HSE06 hybrid DFT run on orthorhombic CsPbBr₃, +2% uniaxial deformation along [001] finished: calculated E_gap = 3.8 eV
DD-r2SCANH run on K₅BiO₅ (#12) finished: calculated lowest direct bandgap = 3.310 eV
r2SCAN+rVV10 run on Ag2Ir5 (I4/mmm) finished: ΔEf = 0.1 eV per atom
vdW-DF3-opt1 run on Cs2TeO2F4 (I4/mmm), at 4 GPa finished: calculated lowest direct bandgap = 3.323 eV
DFT-LDA run on thiospinel CuCr₂S₄, I41/amd before relaxation finished: electronic DOS in a window of about ±0.4 eV centered on the Fermi energy = 0.484 states/eV per atom, largest single-site spin moment (m_max) = 2.360 μB
MS0 run on Hf3Fe (Pnma) finished: ΔEf = -0.1 eV per atom
PET-OMAD-S (machine-learned potential) run on PtS (#84), under biaxial strain of +1% in the (100) plane finished: average volume per atom = 17 Å³/atom [measured: unstrained PtS (P42/mmc): volume 18.36 Å³/atom (diffraction)]
HSE06+BSE run on LaAlHfO₅ (#15) finished: 589 nm reflectivity = 11.61 %, n(589 nm) = 2.034
SevenNet-0 (machine-learned potential) run on Ru₂CoNiAl₄ (#119) finished: ΔEf = -0.7 eV per atom
PBEsol+D3(BJ) run on ZnTe (#216), shear strain of +1.2% between the [110] and [001] directions finished: directionally averaged hole effective mass (harmonic mean) = 0.191 mₑ, energy difference ΔE with respect to the unstrained lattice = 0.408 meV/atom, shear stress σs = 0.403 GPa [measured: unstrained ZnTe (zincblende, F-43m): hole mass 0.6 m_e]
HSE06 hybrid DFT run on Cd₆S₂SeTe₃ (#8), under biaxial strain of -2% in the (001) plane finished: calculated lowest direct bandgap = 1.206 eV
DFT (PBEsol) run on C54 TiSi₂ (#70) finished: electronic DOS in a window of about ±0.2 eV centered on the Fermi energy = 0.365 states/eV per atom
optB86b-vdW run on MnFe3Co2Pt4 (Pmm2) finished: net magnetic moment μ = 1.7 μB per atom
r2SCAN-L run on NdOI (#129) finished: net magnetic moment μ = 1.0 μB per atom
HSE06 hybrid DFT run on Ag₂CdSnSe₄ (#40) (remark: doubtful: it includes the strain energy of another functional's geometry) finished: E − E(I4̄2m ordering) = 110.3 meV/atom
WC run on ferberite (FeWO₄) finished: net magnetic moment μ = 0.7 μB per atom
DFT (PBEsol) run on 4BS (Pb₅SO₈), under biaxial strain of +2% in the (001) plane finished: min. optical phonon freq. at Γ (imag. as negative) = 23.95 cm^-1
r2SCAN meta-GGA run on Pb₃O₄ (#135), -3.6% uniaxial deformation along [110] finished: mean ε_trans = 0.791 %
rev-vdW-DF2+U+SOC run on MnNiTe₂O₈ (#164), lattice parameters set to MnNiSe₂O₈ values finished: calculated E_gap = 1.5 eV
r2SCAN+D3(BJ)-ATM run on AgAl₂S₄ (#111), under biaxial strain of +1.5% in the (001) plane finished: electronic DOS in a window of about ±0.2 eV centered on the Fermi energy = 0.649 states/eV per atom, energy difference ΔE with respect to the unstrained lattice = 2.893 meV/atom, average in-plane stress (tensile positive) = 1.293 GPa
r2SCAN meta-GGA run on MgAg₂GeSe₄ (#39) finished: E − E(I4̄2m ordering) = 75.01 meV/atom
HSE12 run on ordered Mg₀.₂₅Cd₀.₇₅S (#115) finished: calculated E_gap = 2.9 eV
r2SCAN meta-GGA run on ordered Ge₀.₉Si₀.₁ (#82) finished: ΔEf = 0.0 eV per atom
PET-OMat-S (machine-learned potential) run on TiSn₃S₆Se₂ (#5), at 1 gigapascals finished: average volume per atom = 24 Å³/atom
mBEEF run on LiIn₂AsS₂ (#119) finished: electron effective mass m* = 0.16 mₑ
MACE-MPA-0 (machine-learned potential) run on Cr11Si5 (Pm-3m) finished: vL (polycrystal) = 6.587 km/s, aggregate shear-wave velocity VS = 3.160 km/s, Debye temperature ΘD from the average sound velocity = 469.4 K
v2-sregTM run on TiSn₃Se₈, 2D form finished: work function Φ = 5.8 eV
vdW-DF-C09 run on HfTaNb₂S₈ (#12), +3% biaxial strain parallel to (100), zero out-of-plane strain finished: electronic DOS in a window of about ±0.4 eV centered on the Fermi energy = 0.441 states/eV per atom
WC run on ordered Sn₀.₂Ge₀.₈S (#71) (remark: doubtful: it includes the strain energy of another functional's geometry) finished: ΔEf = -0.4 eV per atom
WC run on Ba₂Lu₂O₅ (#123) finished: electron effective mass m* = 0.68 mₑ
HSE06 hybrid DFT run on Ba₃EuTi₄O₁₀ (#139) finished: electronic DOS in a window of about ±0.4 eV centered on the Fermi energy = 0.187 states/eV per atom, spin polarisation in the vicinity of the Fermi level = 44.02 %, largest single-site spin moment (m_max) = 6.907 μB
SevenNet-l3i5 (machine-learned potential) run on Ti₂GeN (#194) finished: bulk modulus B = 161 GPa